CsPd2Cl5 (Pnma): calculated and measured properties

Volume
- calculated, r2SCAN+rVV10: 26.61 Å³/atom
- experiment: 27.29 Å³/atom (diffraction)